Calculated properties

TaTiPd₂Cu₂Al₂ in P4̄m2, #115 / WC / average DOS within approximately ±0.2 eV of the Fermi level: 0.291 states/eV per atom
CdRhNiPb in F4̄3m, #216 / MACE-MPA-0 (machine-learned potential) / G_Hill: 15.24 GPa / VRH Young's modulus: 43.62 GPa / elastic stiffness coefficient c11: 112.2 GPa / elastic stiffness coefficient c12: 101.3 GPa / elastic stiffness coefficient c44: 29.43 GPa / ν (Hill average): 0.431
InGa2BSb4 in Pm, +3% biaxial strain in the (001) plane, other dimensions held / r2SCAN (remark: without LO-TO splitting) / maximum zone-center phonon frequency (no LO-TO splitting): 468 cm-1
V₂Fe in Cmcm, #63 / r2SCAN / elastic-constant Debye temperature T_D: 537.3 K
Lu₂AsTe in R3̄m, #166 / PBEsol (remark: without LO-TO splitting) / maximum zone-center phonon frequency (no LO-TO splitting): 206 cm-1
MnAgZnIn in P4mm, #99 / r2SCAN / mean magnitude of the group velocity on the Fermi surface: 6.057 10⁵ m/s / largest single-site spin moment (m_max): 3.784 Bohr magnetons
wurtzite cadmium monosulfide / r2SCAN (remark: without LO-TO splitting) / maximum zone-center phonon frequency (no LO-TO splitting): 295 cm-1; vs measured: CdS (F-43m): highest zone-centre phonon = 246 cm⁻¹ (film, 4.1 nm, 100 K, in situ resonant Raman)
TaFe3Ni2 in Fmm2 / r2SCAN (remark: without LO-TO splitting) / maximum zone-center phonon frequency (no LO-TO splitting): 378 cm-1
PoTeSe₄ in P2/m, #10 / B3PW91 / calculated direct band gap: 0.994 eV
TiNb2Cr in P4/mmm, on the lattice of TiV2Cr / PBEsol / lowest ω_opt(Γ) (< 0 if imaginary): 141.5 cm-1
CaCu₂Ga₃ in P6/mmm, #191 / PBEsol (remark: without LO-TO splitting) / maximum zone-center phonon frequency (no LO-TO splitting): 259 cm-1
CaCuZn in Imma, #74 / HSE06 / calculated band gap: 0.00 eV
YInGaAlN₄ in Pm, #6 / HISS / m_e*: 0.26 m0
ScNbP₂ in R3̄m, #166 / MACE-MPA-0 (machine-learned potential) / elastic stiffness coefficient c44: 112.0 GPa / ν (Hill average): 0.201 / longitudinal sound speed in the polycrystalline material: 6.894 km/s / isotropic aggregate V_S: 4.216 km/s / elastic-constant Debye temperature T_D: 540.0 K
RuCu₃ in P6̄m2, #187 / PBEsol / bulk modulus B_0: 202 GPa
ScPtNiCu in Pmmm, #47 / HSE03 / atomic volume: 14.1 Å³/atom
TiNbNi in I4mm, #107 / r²SCAN+rVV10 / calculated band gap: 0.00 eV
La₃In₂Ga in P3̄m1, #164, -0.75% strain applied along the [112̄0] axis / HSE06 (remark: without LO-TO splitting) / maximum zone-center phonon frequency (no LO-TO splitting): 147 cm-1
ordered Hf₀.₅Zr₁.₅Pt in P4mm, #99 / optB88-vdW / average DOS within approximately ±0.2 eV of the Fermi level: 0.557 states/eV per atom
Ca₂AsF in Pmmn, #59 / DD-PBE0 / calculated band gap: 1.98 eV
ordered GaP₀.₂₅As₀.₅Sb₀.₂₅ in Pmm2, #25 / PBEsol (remark: doubtful: the gap is so narrow that the bands may be inverted) / m_e*: 0.03 m0
Sn2HfGeAs4 in Cm / HSE06 / calculated direct band gap: 1.185 eV
Mg₂YPd₂ in I4/mmm, #139, using the Mg₂YNi₂ cell parameters / r2SCAN / mean nearest-neighbour distance: 2.650 Å / Pd-site bond distance averaged over the first neighbor shell: 2.522 Å
2H-YCuO₂ / r²SCAN+D3(BJ)-ATM / ε_s: 10.2